Simulation summary

Within G₀W₀@r²SCAN, zinc-blende BeS (space group F-43m) (on the r2SCAN structure) is found to have a calculated band gap of 4.88 eV. As measured, it has a band gap of 5.5 eV.
Within DFT (LDA), alpha-MnMoO4 (space group C2/m) (remark: it relaxed far from the starting structure) is found to have a calculated band gap of 0.17 eV.
Eu2ZnGe2OS6 (space group P-42_1m, no. 113) was studied in rVV10, where its calculated band gap equals 0.00 eV. Experiment gives it a band gap of 2.35 eV (powder, diffuse reflectance).
Within HSE06 with spin-orbit coupling, Tl4Nb2S11 (space group P-1, no. 2) (geometry: r2SCAN-rVV10) is found to have a calculated band gap of 1.80 eV.
Bi2Mo2O9 (space group P21/c) was studied in vdW-DF2, where its calculated band gap equals 2.77 eV. Experimentally, Bi2Mo2O9 (P21/c) has an optical gap of 2.7 eV (direct transition assumed, diffuse reflectance Tauc plot).
perovskite GdMnO3 was studied in DFT-HSE06, where its calculated band gap equals 2.17 eV. In experiments on it, the band gap is 1.2 eV (UV-visible absorption).
Within PBE+U, cubic Ag2WO4 is found to have a calculated band gap of 1.57 eV. Experimentally, it has a band gap of 3.21 eV (powder, diffuse reflectance).
wurtzite CdSe was studied in DFT-HSE06, where its calculated band gap equals 1.53 eV. When it is measured, the band gap is 1.74 eV (α, 298 K).
beta-SrCN2 (space group R-3m) (on the r2SCAN structure) was studied in mTASK, where its calculated band gap equals 6.30 eV.
olivine-type Cd2GeO4 (space group Pnma, no. 62) (r2SCAN-optimized structure) was studied in DFT-HSE06, where its calculated band gap equals 2.82 eV. In the lab, it shows a band gap of 3.15 eV (powder, photoelectrolysis spectra).
zinc-blende CuBr (r2SCAN-optimized structure) was studied in HISS, where its calculated band gap equals 2.82 eV. In experiments on CuBr (F-43m), the band gap is 2.94 eV (298 K).
antifluorite Na2Te (geometry: r2SCAN-rVV10) was studied in PBE0, where its calculated band gap equals 3.57 eV.